DFT results

MACE-MPA-0 (machine-learned potential) predicts that the U-Mn-Al compound UMn₄Al₈ [No. 139] has a cell volume per atom of 15.0 Å³ per atom. Measurements on UMn4Al8 (I4/mmm) find a volume of 15.17 Å³/atom (diffraction).
DFT-PBEsol predicts that the Ni-Cu-Ir compound NiCuIr [No. 74] (under 4.5 GPa pressure) has a calculated band gap of 0.00 eV.
DFT (r2SCAN) gives D022 NbPd₃ a cell volume per atom of 15.3 Å³ per atom. In the lab, NbPd3 (I4/mmm) shows a volume of 14.90 Å³/atom (diffraction).
hybrid DFT (HSE06) gives ordered Ga₀.₆Al₀.₄P₀.₈Sb₀.₂ [No. 44] (+3% (001) biaxial strain) a calculated smallest direct gap of 1.461 eV, an energy relative to the unstrained structure of 15.73 meV per atom and a mean in-plane stress σ∥ (positive = tensile) of 3.646 GPa.
DFT (r2SCAN) gives β-USi2 [P6/mmm] (+3% biaxial strain in the (10-10) plane, other dimensions held) (remark: doubtful: the cell isn't fully relaxed) a lowest zone-center optical phonon frequency (negative if imaginary) of 154.5 cm^-1.
optB88-vdW gives Ca₂AuCu₄As₃ (calcium gold copper arsenide) [No. 115] (remark: doubtful: it includes the strain energy of another functional's geometry) a ΔHf of -0.49 eV atom⁻¹.
hybrid DFT (HSE06) gives Mg3Cd2HgSe6 [P3m1] (at 4 GPa) an a of 4.196 Å, a c-axis lattice parameter of 20.37 Å, a density ρ of 5.197 g cm⁻³, an average nearest-neighbour interatomic distance of 2.547 Å, a shortest Cd nearest-neighbour distance of 2.590 Å and a maximum first-shell bond length around cadmium of 2.607 Å.
DFT (r2SCAN) predicts that Au3Ag4Ni2In3 [P3m1] has a ΔHf of 0.08 eV atom⁻¹.